C₇H₃ClN₂O₂ in P-1, +2.25% biaxial strain parallel to (001) by r2SCAN+rVV10 → hole effective mass (harmonic mean over directions) 3.084 m0, energy relative to the unstrained structure 0.608 meV/atom, mean in-plane normal stress in the tension-positive convention 0.309 GPa
gamma-Ni₂SiO₄, under 5 GPa pressure by HSE06 → hole effective mass (harmonic mean over directions) 1.147 m0, largest atomic spin magnetic moment 1.708 μ_B; vs measured: Ni2SiO4 (Pnma): ordered moment = 2.08 μB (for Ni, the larger of two sites' moments, at 2 K, by neutron diffraction, on a powder)
C12H8N2O4 in P-1 by MS0 (remark: doubtful) → hole effective mass (harmonic mean over directions) 3.589 m0
delafossite CuGaO₂ in R-3m, +1.12% shear deformation between [1-100] and [0001] by PBEsol (remark: doubtful) → hole effective mass (harmonic mean over directions) 1.542 m0
C₁₀H₇F₂N₃O in P-1, under 1 GPa pressure by HSE06+D3 (remark: doubtful) → hole effective mass (harmonic mean over directions) 2.065 m0
BaPdSe₂O₆ in C2/c by mBJ → hole effective mass (harmonic mean over directions) 3.100 m0
hcp Ar, under 2 GPa pressure by LDA → hole effective mass (harmonic mean over directions) 1.605 m0
BaMnS₂O₈ in R-3 by MS-PBEl (remark: doubtful) → hole effective mass (harmonic mean over directions) 3.802 m0
Rb₂ZrClBr₅ in I4mm by SCAN+rVV10 (remark: doubtful) → hole effective mass (harmonic mean over directions) 1.057 m0
LaAsO4 in I41/a by PBEsol → hole effective mass (harmonic mean over directions) 2.197 m0
γ-MgH₂ in Pbcn by r2SCAN → hole effective mass (harmonic mean over directions) 1.167 m0, G_VRH 37.04 GPa, modulus of elasticity (Hill average) 89.76 GPa, ν_H 0.212, longitudinal acoustic velocity (polycrystalline average) 8.254 km/s, polycrystalline transverse sound velocity 4.992 km/s
BiTeF in P3m1 by rev-vdW-DF2 → hole effective mass (harmonic mean over directions) 0.414 m0, G_VRH 15.71 GPa, modulus of elasticity (Hill average) 40.89 GPa, elastic stiffness c11 93.98 GPa, elastic stiffness c12 38.16 GPa
CdS in R-3m by PBEsol+D3 (remark: doubtful: it relaxed to a cell whose proportions differ from the given one's by over 8%) → hole effective mass (harmonic mean over directions) 0.271 m0; vs measured: CdS (phase not stated): hole mass = 0.8 m_e (weighted average)
NaAlSiSe₄ in I-4, keeping the AgAlSiSe₄ lattice by v2-sregTM → hole effective mass (harmonic mean over directions) 1.348 m0
ordered AlP₀.₂Sb₀.₈ in R3m, +0.5% biaxial strain parallel to (0001) by PBEsol (remark: doubtful: the gap is so narrow that the bands may be inverted) → hole effective mass (harmonic mean over directions) 0.188 m0
ordered Cd₀.₂₅Zn₀.₇₅Se₀.₇₅Te₀.₂₅ in Imm2 by PBEsol → hole effective mass (harmonic mean over directions) 0.190 m0
BaScO6I in P312 by HSE06 (remark: doubtful) → hole effective mass (harmonic mean over directions) 1.614 m0
Se₂S in P2₁, -3.6% biaxial strain parallel to (001) by GLLB-SC → hole effective mass (harmonic mean over directions) 1.252 m0
Sr₂PbS₃ in Immm by optB88-vdW → hole effective mass (harmonic mean over directions) 0.466 m0
SbPbF₇ in P-1 by LDA (remark: doubtful) → hole effective mass (harmonic mean over directions) 2.939 m0
cubic KTaO₃, -1% biaxial strain parallel to (110) by GLLB-SC (remark: doubtful) → hole effective mass (harmonic mean over directions) 1.652 m0
Ge2SeTe in Pmn21, +2.4% biaxial strain in the (010) plane, other dimensions held by r2SCAN+rVV10 → hole effective mass (harmonic mean over directions) 0.333 m0, energy relative to the unstrained structure 7.247 meV/atom, mean in-plane normal stress in the tension-positive convention 1.869 GPa
C₂Cl₃N in P2₁/c, under 1.5 GPa pressure by rVV10 → hole effective mass (harmonic mean over directions) 2.861 m0
K₅AgO₂Se in P4/mmm by AM05 (remark: doubtful) → hole effective mass (harmonic mean over directions) 2.123 m0